Crystal & Symmetry & Case & Theory & Remark & Highest-frequency Γ mode without LO–TO splitting [cm^-1] & experimental value \\
\hline
Mo$_3$Ta$_3$Sb$_2$ & R32 & - & PET-OMat-S (machine-learned potential) & without LO-TO splitting & 241 & - \\
LN-type zinc tin trioxide & - & +0.75% uniaxial deformation along [0001] & DFT-PBEsol & without LO-TO splitting & 666 & - \\
Mg$_2$CaP$_2$ & P$\bar{3}$m1 & - & PET-OMAD-S (machine-learned potential) & without LO-TO splitting & 323 & - \\
AlSrF$_6$ & Fm$\bar{3}$m & keeping the CaAlF$_6$ lattice & SevenNet-l3i5 (machine-learned potential) & without LO-TO splitting & 643 & - \\
K2MgHfTe4 & I-42m & - & vdW-DF2 & without LO-TO splitting & 233 & - \\
In$_2$GeS & R$\bar{3}$m & keeping the In$_2$SiS lattice & HSE03 & without LO-TO splitting & 180 & - \\
zinc blende strontium monoxide & F$\bar{4}$3m & - & DFT-PBEsol & without LO-TO splitting & 329 & SrO (Fm-3m): highest zone-centre phonon 227 cm⁻¹ (infrared dielectric response) \\
sulfur(VI) oxide & P2$_1$/c & - & PET-OMat-S+D3(BJ) (machine-learned potential) & without LO-TO splitting & 1431 & - \\
PdNb$_5$ & Cmmm & - & MACE-MPA-0 (machine-learned potential) & without LO-TO splitting & 205 & - \\
In6N2P3As & P3m1 & - & DFT-PBEsol & without LO-TO splitting & 507 & - \\
Sc2Se3 & Pnma & +3% biaxial strain in the (001) plane & SevenNet-0 (machine-learned potential) & without LO-TO splitting & 240 & - \\
Sn$_2$Ir$_2$Mg & P$\bar{3}$m1 & biaxially strained by +0.75% in the (11$\bar{2}$0) plane & DFT (r2SCAN) & without LO-TO splitting & 299 & - \\
CuPt$_2$Y & P4/mmm & - & N12 & without LO-TO splitting & 204 & - \\
Al$_3$Sb$_2$As & Cm & - & DFT-PBEsol & without LO-TO splitting & 344 & - \\
CdCu$_2$GeSe$_3$Te & Cm & under uniaxial strain of +1% in the [010] direction, other dimensions fixed & MACE-MPA-0 (machine-learned potential) & without LO-TO splitting & 221 & - \\
VZrTaO6 & P42nm & - & PET-OMat-S (machine-learned potential) & without LO-TO splitting & 794 & - \\